When GaMnCu2Se4 (space group I-4) is calculated with r²SCAN, the ω_p is 2.31 eV, the root-mean-square Fermi velocity is 3.32 ×10⁵ m/s, the resistivity–mean free path product (ρλ) is 35.0 ×10⁻¹⁶ Ω m² and the spin polarization of the current is 100 %.

We ran r²SCAN on ZnPd9V2 (space group P4/mmm) and found that its ω_p is 3.36 eV, its root-mean-square Fermi velocity is 2.74 ×10⁵ m/s, its resistivity–mean free path product (ρλ) is 13.2 ×10⁻¹⁶ Ω m², its minimum plasma energy ħω_p is 1.88 eV, its maximum plasma frequency is 3.90 eV and its ρ_0λ along the best axis is 10.2 ×10⁻¹⁶ Ω m².

When Ga3NbHf4 (space group I4/mcm) is calculated with r²SCAN, the ω_p is 2.54 eV, the root-mean-square Fermi velocity is 2.53 ×10⁵ m/s, the resistivity–mean free path product (ρλ) is 22.1 ×10⁻¹⁶ Ω m², the minimum plasma energy ħω_p is 2.22 eV, the maximum plasma frequency is 3.08 eV and the ρ_0λ along the best axis is 16.8 ×10⁻¹⁶ Ω m².

When Sn2La4N (space group P21/m) is calculated with r²SCAN, the ω_p is 0.91 eV, the root-mean-square Fermi velocity is 2.30 ×10⁵ m/s, the resistivity–mean free path product (ρλ) is 144 ×10⁻¹⁶ Ω m², the minimum plasma energy ħω_p is 0.67 eV, the maximum plasma frequency is 1.08 eV and the ρ_0λ along the best axis is 117 ×10⁻¹⁶ Ω m².

When MgPd2Zn5 (space group Pbam) is calculated with r²SCAN, the ω_p is 7.65 eV, the root-mean-square Fermi velocity is 10.8 ×10⁵ m/s, the resistivity–mean free path product (ρλ) is 9.39 ×10⁻¹⁶ Ω m², the minimum plasma energy ħω_p is 7.47 eV, the maximum plasma frequency is 7.77 eV and the ρ_0λ along the best axis is 9.10 ×10⁻¹⁶ Ω m².

We ran r²SCAN on LiThPdGe2 (space group I-4m2) and found that its ω_p is 3.65 eV, its root-mean-square Fermi velocity is 6.02 ×10⁵ m/s, its resistivity–mean free path product (ρλ) is 23.0 ×10⁻¹⁶ Ω m², its minimum plasma energy ħω_p is 3.39 eV, its maximum plasma frequency is 3.78 eV and its ρ_0λ along the best axis is 22.6 ×10⁻¹⁶ Ω m².

We ran r²SCAN on SrRuPdGe2 (space group I-4m2) and found that its ω_p is 3.88 eV, its root-mean-square Fermi velocity is 6.19 ×10⁵ m/s, its resistivity–mean free path product (ρλ) is 20.8 ×10⁻¹⁶ Ω m², its minimum plasma energy ħω_p is 3.52 eV, its maximum plasma frequency is 4.50 eV and its ρ_0λ along the best axis is 17.4 ×10⁻¹⁶ Ω m².

We ran r²SCAN on Ti8In4BN3 (space group P-3m1) and found that its ω_p is 2.73 eV, its root-mean-square Fermi velocity is 2.68 ×10⁵ m/s, its resistivity–mean free path product (ρλ) is 20.2 ×10⁻¹⁶ Ω m², its minimum plasma energy ħω_p is 2.09 eV, its maximum plasma frequency is 3.00 eV and its ρ_0λ along the best axis is 16.0 ×10⁻¹⁶ Ω m².

We ran r2SCAN+rVV10 on TaS2 (space group R-3m) and found that its ω_p is 4.69 eV, its root-mean-square Fermi velocity is 5.99 ×10⁵ m/s, its resistivity–mean free path product (ρλ) is 13.9 ×10⁻¹⁶ Ω m², its minimum plasma energy ħω_p is 1.34 eV, its maximum plasma frequency is 5.67 eV and its ρ_0λ along the best axis is 9.55 ×10⁻¹⁶ Ω m². In the lab, TaS2 (P63/mmc) shows a plasma energy of 2.98 eV (single crystal, in the basal plane, in-plane reflectivity).

When Zr3Ni8Al (space group R3m) is calculated with r²SCAN, the ω_p is 2.65 eV, the root-mean-square Fermi velocity is 2.26 ×10⁵ m/s, the resistivity–mean free path product (ρλ) is 16.9 ×10⁻¹⁶ Ω m², the minimum plasma energy ħω_p is 2.61 eV, the maximum plasma frequency is 2.73 eV and the ρ_0λ along the best axis is 16.0 ×10⁻¹⁶ Ω m².

When Zn4Mn (space group C2/m) is calculated with r²SCAN, the ω_p is 5.02 eV, the root-mean-square Fermi velocity is 6.56 ×10⁵ m/s, the resistivity–mean free path product (ρλ) is 13.6 ×10⁻¹⁶ Ω m², the minimum plasma energy ħω_p is 4.19 eV, the maximum plasma frequency is 5.43 eV and the ρ_0λ along the best axis is 12.0 ×10⁻¹⁶ Ω m².

We ran r2SCAN+rVV10 on Y4SbAs2P (space group P2/m) and found that its ω_p is 1.60 eV, its root-mean-square Fermi velocity is 5.47 ×10⁵ m/s, its resistivity–mean free path product (ρλ) is 109 ×10⁻¹⁶ Ω m², its minimum plasma energy ħω_p is 1.40 eV, its maximum plasma frequency is 1.85 eV and its ρ_0λ along the best axis is 85.8 ×10⁻¹⁶ Ω m².